Cu2In2O2SSe (space group P4mm) / r2SCAN+D4 / average DOS within approximately ±0.2 eV of the Fermi level: 0.186 states/eV per atom
CuCo2Al3 (space group I4/mmm) / DFT (LDA) / ΔH_f: -0.53 eV per atom
tetragonal Fe6Co3PdNi2 (space group P4/mmm) / DFT-HSE06 / theoretical E_gap: 0.00 eV
YGaB2O6 (space group R-3) / MS2 / orientationally averaged effective hole mass (harmonic average): 2.335 m_e
orthorhombic Mo3Nb (space group Cmcm) / MS-B86bl (remark: doubtful) / average DOS within approximately ±0.2 eV of the Fermi level: 0.464 states/eV per atom
cubic Zr5SnN8 (space group F-43m) / DFT-HSE06 / theoretical density: 6.067 g cm⁻³ / mean distance to the closest neighbouring atom: 2.123 Å / a: 9.094 Å / average first-shell bond length around the Zr site: 2.189 Å
orthorhombic RuAl2 (space group Pnma) / r2SCAN+SOC / average DOS within approximately ±0.4 eV of the Fermi level: 0.361 states/eV per atom / total-energy difference E − E_Fddd: 95.92 meV/atom
orthorhombic RuNiCu (space group Imm2), at a pressure of 10 GPa / DFT-r2SCAN / cell volume per atom: 11.5 Å^3/atom
VFeAs2 (space group Pmc21) / optB86b-vdW / average DOS within approximately ±0.2 eV of the Fermi level: 0.942 states/eV per atom / spin polarization near the Fermi level: 7.94 % / largest atomic spin magnetic moment: 1.467 Bohr magnetons
orthorhombic ordered Si0.5Ge0.4Sn0.1 (space group Imm2) / GFN1-xTB (tight binding) (remark: doubtful: the gap is so narrow that the bands may be crossed or inverted) / theoretical min. direct gap: 0.127 eV
Ca2CrO3Br (space group P4/nmm) / HSE12 (remark: not the ground state) / orientationally averaged effective hole mass (harmonic average): 1.313 m_e / largest atomic spin magnetic moment: 2.514 Bohr magnetons
trigonal ordered Sn2PbS0.5Te2.5 (space group P3m1), under uniaxial strain of +3% in the [11-20] direction, other dimensions fixed / DFT-HSE06 / theoretical min. direct gap: 0.621 eV
triclinic C5H4P2O3Se2 (space group P-1), at a pressure of 2 GPa / r2SCAN+D4 / orientationally averaged effective hole mass (harmonic average): 1.625 m_e
hexagonal CaIn2As2 (space group P63/mmc) / PET-OMat-S (machine-learned potential) / cell volume per atom: 27.6 Å^3/atom
tetragonal ordered CsO4I0.5Br0.5 (space group I-4m2) / DFT-PBEsol / theoretical E_gap: 2.46 eV
monoclinic KC2N2I (space group C2/m), -1% [010] uniaxial strain / GLLB-SC / theoretical E_gap: 6.85 eV
tetragonal BaSn (space group P4/mmm) / DFT (LDA) (remark: doubtful: it includes the strain energy of another functional's geometry) / total-energy difference E − E_P63/mmc: -108.5 meV/atom
orthorhombic Hf2MoTiO8 (space group C222) / DFT-r2SCAN / cell volume per atom: 13.0 Å^3/atom
LiMgPtPb (space group F-43m) / DFT-r2SCAN / average DOS within approximately ±0.2 eV of the Fermi level: 0.261 states/eV per atom / ⟨v_F⟩: 9.887 10⁵ m/s / modulus of rigidity (Hill average): 30.31 GPa / Young's modulus E in the Hill approximation: 80.87 GPa / elastic stiffness constant C11: 98.80 GPa / elastic stiffness constant C12: 72.52 GPa
CsCrAs2S7 (space group C2) / DFT-HSE06 (remark: not the ground state) / ΔH_f: -0.53 eV per atom
B3 TiC / DFT-HSE06 / theoretical E_gap: 1.15 eV
orthorhombic Cu2AlBS4 (space group Aem2) / revTPSS / onset of the high-absorption region (α ≥ 10/μm): 2.507 eV / reflectance at 589 nm: 28.35 % / refractive index n (λ = 589 nm): 3.273 / k at 589 nm: 0.114 / refractive index n (λ = 193 nm): 2.815 / k at 193 nm: 1.785
C10H4Br4N2 (space group Cc), at 2 GPa / HSE06+D3(BJ) / lowest optical phonon frequency at Γ (imaginary shown as negative): 40.74 1/cm
LiMgAu8Zn2Ga4 (space group I4/mmm) / DFT (LDA) (remark: doubtful: it includes the strain energy of another functional's geometry) / ΔH_f: -0.27 eV per atom
rhombohedral Bi2Se3, -1.5% [1-100] uniaxial strain / GFN1-xTB (tight binding) / cell volume per atom: 25.6 Å^3/atom; vs experiment: unstrained Bi2Se3 (R-3m): volume = 28.38 Å³/atom (diffraction)
monoclinic H8Zn3P2O12 (space group P21/c) / DFT-r2SCAN / cell volume per atom: 8.7 Å^3/atom; vs experiment: H8Zn3P2O12 (Pnma): volume = 9.72 Å³/atom (diffraction)
monoclinic Ca2Ag2ZnNi7 (space group Pm) / MACE-MPA-0 (machine-learned potential) / modulus of rigidity (Hill average): 48.02 GPa / Young's modulus E in the Hill approximation: 123.6 GPa / Poisson's ratio ν_H in the Hill approximation: 0.287 / v_L (polycrystal): 4.691 km s⁻¹ / transverse sound velocity v_t of the polycrystalline aggregate: 2.564 km s⁻¹ / elastic Debye temperature θ_D: 348.1 K
tetragonal CuGa3As2Se2 (space group P-4m2) / DFT-r2SCAN / cell volume per atom: 22.3 Å^3/atom
tetragonal WFeRu6 (space group P4/mmm) / DFT-r2SCAN (remark: not the ground state) / ΔH_f: 0.11 eV per atom
B2 TiAu, at a pressure of 2.5 GPa / DFT-PBEsol / cell volume per atom: 16.4 Å^3/atom; vs experiment: TiAu (Pm-3m) at ambient pressure: volume = 17.23 Å³/atom (diffraction)
orthorhombic Cs2Te3 (space group Cmc21), under uniaxial strain of +2% in the [100] direction, other dimensions fixed / SCAN / orientationally averaged effective hole mass (harmonic average): 1.370 m_e
trigonal AgAlS2 (space group P3m1) / TASK / orientationally averaged effective hole mass (harmonic average): 0.760 m_e